First-principles data

Crystal, Space group, Case, Method, Remark, Volume [A^3/atom], expt.
tetragonal NbRu2Cu, P4/mmm, -, GGA-PBEsol, -, 14, -
orthorhombic CdZn4O5, Immm, +1.5% strain applied along the [010] axis, LDA, -, 10, -
tetragonal V6Rh7Al16, I4/mmm, -, GGA-PBE, -, 15, -
ZrS2, R-3m, -, r2SCAN+rVV10, -, 23, -
tetragonal Hf4NbN4, I4/m, under an applied pressure of 10 GPa, r²SCAN, -, 12, -
TaNb2Mo3, I4/mmm, -, r²SCAN, -, 17, -
U2W, I4/mmm, -, HSE06, -, 19, -
C6H12O2, P-1, -, rVV10, -, 8, "volume = 8.85 Å³/atom (150 K, diffraction)"
hexagonal Ti2WCu6, P6/mmm, -, EAM (force field), -, 14, -
tetragonal Ag6GeSO8, I4_1/amd, -, MACE-MPA-0 (machine-learned potential), -, 15, volume = 14.42 Å³/atom (diffraction)
tetragonal V7Rh, I4/mmm, "(001) biaxial strain, ε = -2%", rMS-RPBEl, -, 13, -
orthorhombic Li2CdPbO4, Imma, ordered Imma structure with 62% unlike-atom pairs, r²SCAN, -, 11, -
monoclinic Na2CaHfTe4, P2/m, "(010) biaxial strain, ε = +1%", GGA-PBEsol, -, 30, -
MgRhCo2C, P4/mmm, +2.25% biaxial strain in the (001) plane, SevenNet-0 (machine-learned potential), -, 12, -
tetragonal CdSe (cadmium selenide), P4_2/mnm, "(100) biaxial strain, ε = +4.5%", GGA-PBEsol, -, 30, unstrained CdSe (P63mc): volume = 28.05 Å³/atom (diffraction)
L12 VPd3, -, "(001) biaxial strain, ε = -0.5%", GGA-PBEsol, -, 14, unstrained VPd3 (I4/mmm): volume = 14.34 Å³/atom (diffraction)
tetragonal PdSn6, P4/mmm, -, HSE06, -, 25, -
triclinic C9H11ClN2O, P-1, -, rVV10, -, 10, "volume = 10.41 Å³/atom (293 K, diffraction)"
tetragonal Tl2NbSCl5, I4mm, -, HSE06, -, 29, -
orthorhombic CaPd6Bi, Cmmm, Cmmm site ordering, r²SCAN, -, 17, -
trigonal WMo2TiSe8, P3m1, +1.2% strain applied along the [11-20] axis, r2SCAN+D3(BJ), -, 21, -
WC2, R-3m, -, r²SCAN, -, 9, -
epsilon-Bi2O3, Pccn, -2.4% biaxial strain in the (001) plane, CHGNet 0.3.0 (machine-learned potential), doubtful: it relaxed to a cell whose proportions differ from the given one's by over 8%, 19, "unstrained Bi2O3 (Pccn): volume = 17.62 Å³/atom (293 K, diffraction)"
S, Pnnm, -, r2SCAN+D3(BJ), -, 26, volume = 26.05 Å³/atom (diffraction)